In2SeS in P-6m2, +1.5% biaxial strain parallel to (0001), zero out-of-plane strain by PBE0@PBE -> calculated smallest direct gap 1.609 eV
rock salt BN by LDA -> calculated smallest direct gap 5.751 eV [lab value: BN (hexagonal layered, P63/mmc): smallest direct gap 6.36 eV (film, 300 K, photocurrent excitation spectroscopy)]
In8Te4Se3S, sheet by PBEsol -> calculated smallest direct gap 1.046 eV
SnCdO3 in R32, +3% biaxial strain parallel to (11-20), zero out-of-plane strain by HSE06@PBE -> calculated smallest direct gap 1.564 eV [lab value: unstrained SnCdO3 (Pnma): band gap 3.0 eV (powder)]
TiSi2C3 in P3m1 by LDA -> calculated smallest direct gap 1.105 eV
Al2AsSb in P-4m2 by GW (G0W0 from PBE) -> calculated smallest direct gap 1.390 eV
rock salt NaF in Fm-3m by PBEsol -> calculated smallest direct gap 6.117 eV [lab value: band gap 11.5 eV]
Ta2O5 in Pmmn, (001) biaxial strain, ε = +0.75% by HSE06 -> calculated smallest direct gap 4.198 eV [lab value: unstrained Ta2O5 (Amm2): band gap 4.0 eV (powder, diffuse reflectance)]
AlSc3Zn2O8 in R-3m by PBE -> calculated smallest direct gap 3.344 eV
ZnMgSi2N4 in Pc by HSE06@PBE -> calculated smallest direct gap 5.537 eV
Pb6SeTe5 in P2/m by LDA (VWN) -> calculated smallest direct gap 0.514 eV
ScAlO3 in R32, at 8 GPa by HSE06 -> calculated smallest direct gap 6.556 eV
InGa3N4 in Amm2 by HSE06@PBE -> calculated smallest direct gap 1.926 eV [lab value: InGa3N4 (alloy, P63mc): band gap 2.55 eV (film, 105 nm, 295 K, optical transmission)]
perovskite MgKF3 by PW91 -> calculated smallest direct gap 7.526 eV
CdMgGe2O4 in Pm by PBE -> calculated smallest direct gap 1.643 eV
t-Se, +2% biaxial strain parallel to (11-20), zero out-of-plane strain by LDA -> calculated smallest direct gap 0.293 eV [lab value: unstrained Se (P3221): smallest direct gap 1.95 eV (at an unstated temperature)]
GeSi3O8 in P2/m, +2% biaxial strain in the (001) plane, other dimensions held by HSE06@PBE -> calculated smallest direct gap 4.884 eV
InGaPSb in R3m, under uniaxial strain of -1.6% in the [0001] direction by revPBE+D3 (remark: doubtful: the gap is so narrow that the bands may be crossed or inverted) -> calculated smallest direct gap 0.094 eV
RuSi in F-43m by GW (G0W0 from PBEsol) -> calculated smallest direct gap 0.764 eV [lab value: RuSi (P213): band gap 0.31 eV (activated resistivity)]
wurtzite InAs in P63mc by HSE06 -> calculated smallest direct gap 0.234 eV [lab value: InAs (wurtzite, P63mc): band gap 0.48 eV (nanostructure, 10 K, polarized photocurrent spectroscopy)]
SnHf3O8 in Amm2 by GW (G0W0 from PBE) -> calculated smallest direct gap 4.503 eV
SiO2 in Pna21, +3.6% uniaxial strain along [010] by PBEsol -> calculated smallest direct gap 5.627 eV [lab value: unstrained SiO2 (P42/mnm): optical gap 8.75 eV (single crystal, 290 K, optical absorption threshold)]
Zr2N2ClBr in Pmm2 by HSE06@PBE -> calculated smallest direct gap 3.124 eV
AuScO2 in R-3m, under 10 GPa pressure by LDA (VWN) -> calculated smallest direct gap 1.540 eV
GaAlN2 in Cm, +1% biaxial strain in the (001) plane by PBE -> calculated smallest direct gap 2.682 eV
β-SiC, uniaxial ε_[110] = +3%, ε⊥ = 0 by vdW-DF-cx -> calculated smallest direct gap 4.177 eV [lab value: unstrained SiC (3C, F-43m): smallest direct gap 6.0 eV (298 K)]
β-Ge3N4, under uniaxial strain of +1.2% in the [1-100] direction by HSE06@PBE -> calculated smallest direct gap 3.554 eV
SnSiO4 in Cmmm, -3% biaxial strain in the (001) plane by GW (G0W0 from PBEsol) -> calculated smallest direct gap 4.768 eV
GaN in P63/mmc by PBE -> calculated smallest direct gap 1.377 eV [lab value: GaN (hexagonal, P63mc): band gap 3.44 eV (298 K)]
LaRhO3 in R-3c by HSEsol -> calculated smallest direct gap 2.228 eV [lab value: LaRhO3 (Pnma): band gap 1.6 eV]
Ga3AlCdMgO8 in R3m by HSE06@PBE -> calculated smallest direct gap 4.154 eV
ZnSe in P63mc, keeping the ZnS lattice by PBEsol -> calculated smallest direct gap 1.941 eV [lab value: unstrained ZnSe (wurtzite, P63mc): band gap 2.79 eV (0 K)]